Computed values

With HSE06, we obtain for vanadium replacing Si in orthorhombic beryllium silicon nitride in Pna2_1 (1 out of 8) a theoretical largest spacing between adjacent energy levels near the Fermi level of 2.831 eV, a theoretical energy of the lowest unoccupied state relative to the highest occupied state of 2.831 eV, a M_tot per cell of 1 μB and a maximum site-projected spin moment of 0.817 μB.
With PET-OMat-S (machine-learned potential), we obtain for a neutral Y antisite on the Mg site in CaMgY2 in P4mm (32-atom supercell, elemental reference states) an E_f of 0.72 eV.
With LDA, we obtain for Ga replacing Ni (next to 6 Te) in Ni2SbTe3 in P-3m1 (1 out of 12) a D(E) averaged from about 0.4 eV below to about 0.4 eV above EF of 0.532 states/eV per atom.
Calculations on the (100) tetragonal dichromium boride surface (7.6 Å thick layer) with r2SCAN (remark: doubtful) yield an E_surf of 3.65 J/m2.
With LDA, we obtain for the (010) Ni2Pt surface in Cmcm (11.0 Å thick layer) a magnetic moment per atom of 0.58 Bohr magnetons per atom.
Calculations on Fe2Pd5Pt2 in C2/m with PBEsol yield a lattice parameter along the a axis of 8.631 Å, a unit cell dimension b of 3.789 Å, a cell parameter along the c axis of 8.182 Å, a volumetric mass density of 13.49 g/cc, an average nearest-neighbor distance of 2.669 Å and an angle β between the conventional lattice vectors a and c of 108.0 degrees.
Calculations on AgCl3Mg in R-3 with RS-DDH yield a theoretical largest spacing between adjacent energy levels near the Fermi level of 5.728 eV and a theoretical energy of the lowest unoccupied state relative to the highest occupied state of 5.728 eV.
With DD-r2SCANH, we obtain for a neutral Zn-on-Mg antisite in Mg2HgZn2Te5 in Imm2 (30-atom cell) a theoretical largest spacing between adjacent energy levels near the Fermi level of 1.972 eV and a theoretical energy of the lowest unoccupied state relative to the highest occupied state of 1.972 eV.
Calculations on a neutral vacant As site (site 2 of 3) in As5La8S3 in R-3m (32-atom supercell, elemental reference states) with r2SCAN+D3(BJ)-ATM+SOC (remark: doubtful: it includes the strain energy of another functional's geometry) yield an E_f of 4.44 eV.
Calculations on vanadium replacing Ti in GaIr2Ti in P4/mmm (1 out of 8) with r2SCAN yield a D(E) averaged from about 0.4 eV below to about 0.4 eV above EF of 0.441 states/eV per atom, a spin polarisation of the electronic states near the Fermi level of 14.08 %, a M_tot per cell of 2.104 μB and a maximum site-projected spin moment of 1.893 μB.
With HISS, we obtain for a 2D sheet of copper(II) sulfate in P2_1/m (2-layer) (remark: not the ground state) an electron affinity χ of 5.36 eV.
Calculations on zirconium trisulfide in P2_1/m with r2SCAN+rVV10 yield a lattice parameter along the a axis of 5.147 Å, a unit cell dimension b of 3.637 Å and a cell parameter along the c axis of 9.014 Å. In experiments on it, a = 5.12, b = 3.62, c = 8.98 Å (powder X-ray diffraction, on the paper's own axes).
With N12, we obtain for CuPdSn4 in Fmmm a D(E) averaged from about 0.4 eV below to about 0.4 eV above EF of 0.425 states/eV per atom.
With PBEsol, we obtain for CoRhTi4 in P4/mmm a lattice parameter along the a axis of 2.995 Å and a cell parameter along the c axis of 9.573 Å.
With mBJ, we obtain for calcium pyroantimonate in Imma a theoretical largest spacing between adjacent energy levels near the Fermi level of 3.644 eV and a theoretical energy of the lowest unoccupied state relative to the highest occupied state of 3.644 eV. When Ca2Sb2O7 (Imma) is measured, the band gap is 3.9 eV (weberite).
Calculations on B20 NiSi in P213 with LAK yield a D(E) averaged from about 0.4 eV below to about 0.4 eV above EF of 0.326 states/eV per atom.
Calculations on Te substituting for I in AuI in Cmme (1 in 16) with LDA (remark: doubtful: it includes the strain energy of another functional's geometry) yield a substitutional energy of 1.43 eV.
With PBEsol, we obtain for vanadium(V) oxide in P-1 (remark: doubtful: it relaxed to a cell whose proportions differ from the given one's by over 8%) an average volume per atom of 12.7 Å3/atom. Experiment gives V2O5 (Pmmn) a volume of 12.91 Å³/atom (diffraction).
With N12, we obtain for a neutral vacant In site (site 2 of 8) in AsIn2P in Cm (32-atom supercell, elemental reference states) (remark: doubtful: it includes the strain energy of another functional's geometry) an E_f of 4.22 eV.
Calculations on the (100) surface of HfS in I41md (11.8 Å film) with LDA yield a VBM depth below vacuum of 4.21 eV.
With HSE06, we obtain for a neutral Cu antisite on the Ag site (next to 8 Ag and 4 In) in Ag4CuIn in Cm (36-atom supercell, elemental reference states) (remark: doubtful: it includes the strain energy of another functional's geometry) an E_f of 0.14 eV.
With PBEsol, we obtain for AgAuK2S2 in C2/m a polycrystalline transverse sound velocity of 1.421 km/s and a Debye temperature from elastic constants of 158.5 K.
Calculations on B2S2SeTe in P-1 with r2SCAN+D3(BJ) yield an average volume per atom of 24.5 Å3/atom.
Calculations on a neutral Au antisite on the Ga site (site 2 of 2) in AuGa3Sc4 in P4/mmm (simulation box of 32 atoms) with PBEsol yield a D(E) averaged from about 0.4 eV below to about 0.4 eV above EF of 0.659 states/eV per atom.